DFT results

1. Th2Cu [I4/mcm], neutral Cu-on-Th antisite, 24-atom cell, Th-rich: GGA-PBEsol formation energy E_f 1.84 eV
2. BeSnAs₂ [R3m], Sb-for-Sn substitution, on 1 of 7 sublattice sites: GGA-PBE ΔE_sub 0.88 eV
3. α-TiCl3 [R-3]: r2SCAN+D3(BJ) (remark: doubtful: the run may have ended in a false, metastable or unconverged electronic or spin state) mean density of states in a window of roughly ±0.2 eV centred on EF 0.710 states/eV per atom, spin polarisation near the Fermi level 100 %
4. AgInSTe (112̄0) surface [R3m], 4.0 Å thick: PBE+D3(BJ) (remark: doubtful: it includes the strain energy of another functional's geometry) surface energy 0.37 J/m^2
5. Zr2RuPtNi2Si4 [C222]: WC computed band gap 0.00 eV
6. Ce₂Al₂GeSi [Imm2]: GGA-PBE ΔEf -0.59 eV per atom
7. TiW₇ [P2/m], neutral Ti on the W site (site 2 of 4), 32 atoms per supercell: r2SCAN meta-GGA mean density of states in a window of roughly ±0.4 eV centred on EF 0.509 states/eV per atom
8. 2H-AlP (112̄0) surface, 15.5 Å thick: DFT-LDA (remark: doubtful: it includes the strain energy of another functional's geometry) surface energy 1.01 J/m^2
9. ordered Mo₀.₇₅W₀.₂₅Si₂ (010) surface [Immm], 11.7 Å thick: GGA-PBEsol E_vac − EF 4.48 eV
10. frankdicksonite (BaF₂), (111)-oriented surface, 10.8 Å thick: HSE06@PBE computed band gap 8.04 eV; vs measured: bulk BaF2 (Fm-3m): band gap = 10.5 eV
11. MgB₂TiO₆ [R3̄], neutral vacancy on the B sublattice, 40 atoms per supercell: GGA-PBEsol mean outward displacement of first-shell atoms from the defect site 0.284 angstrom, maximum host-atom displacement Δr_max 0.284 angstrom
12. Zn3STe2 [P3m1], (11-20) surface, 6.2 Å film: HSE06@PBE VBM depth below vacuum 5.99 eV